First-principles data

Mn7Fe2O10 (P2) was studied in r2SCAN+U (remark: the magnetic order is undecided), where its net moment equals 0.26 μB/atom. Within r2SCAN, TcAl6 (Cmcm) is found to have a net moment of 0.00 μB/atom. cubic IrNiBa2O6 (Fm-3m, No. 225) was studied in r2SCAN (remark: the magnetic order is undecided), where its net moment equals 0.00 μB/atom. Within r2SCAN, RaPa2O6 (P-3m1) is found to have a net moment of 0.00 μB/atom. monoclinic SnZrO4 (P2/c, No. 13) was studied in r2SCAN+rVV10, where its net moment equals 0.00 μB/atom. Within r2SCAN, tetragonal Co5Ta2B2P (P4/mbm, No. 127) is found to have a net moment of 0.59 μB/atom. orthorhombic LiRb2As (Cmcm, No. 63) was studied in r2SCAN+rVV10, where its net moment equals 0.00 μB/atom. monoclinic Ti2SeS3 (Cm, No. 8) was studied in r2SCAN+rVV10, where its net moment equals 0.00 μB/atom. Within r2SCAN, Ba6AsN3 (P63/m) is found to have a net moment of 0.00 μB/atom. cubic MgCsF3 (Pm-3m, No. 221) was studied in r2SCAN+rVV10, where its net moment equals 0.00 μB/atom. Within r2SCAN+D4, monoclinic PBr4Cl3 (P2_1/m, No. 11) is found to have a net moment of 0.00 μB/atom. Mn3P2 (P42/mcm) was studied in r2SCAN+rVV10, where its net moment equals 0.00 μB/atom. monoclinic SiCl4 (P2_1/c, No. 14) was studied in r2SCAN+D4, where its net moment equals 0.00 μB/atom. Within r2SCAN, orthorhombic AlBe2B2 (Pmma, No. 51) is found to have a net moment of 0.00 μB/atom. Within r2SCAN+rVV10, CuTe2F (P21) is found to have a net moment of 0.00 μB/atom. corundum-type Tm2S3 was studied in HSE06 (remark: 4f moments left out), where its net moment equals 0.00 μB/atom. orthorhombic PBrCl8 (Imm2, No. 44) was studied in r2SCAN+D4, where its net moment equals 0.00 μB/atom. Within r2SCAN, Ce2Ni7-type Ni7La2 (remark: the magnetic order is undecided) is found to have a net moment of 0.15 μB/atom. When Ni7La2 (P63/mmc) is measured, the saturation moment per atom is 0.08556 μB (in a saturating field, 4.2 K, magnetisation extrapolated from high field). Within r2SCAN, orthorhombic Nb2BiCsO7 (Amm2, No. 38) is found to have a net moment of 0.00 μB/atom. Within r2SCAN, cubic CoMnCrSi (F-43m, No. 216) is found to have a net moment of 0.50 μB/atom. Within r2SCAN+U+rVV10, Ba2CoO3I (P4/nmm) is found to have a net moment of 0.29 μB/atom. hexagonal CdCsSb (P-6m2, No. 187) was studied in r2SCAN+rVV10, where its net moment equals 0.00 μB/atom. NiAs-type ZrTe (P63/mmc) was studied in r2SCAN, where its net moment equals 0.00 μB/atom. Within HSEsol, tetragonal MgS2 (P-42_1m, No. 113) is found to have a net moment of 0.00 μB/atom.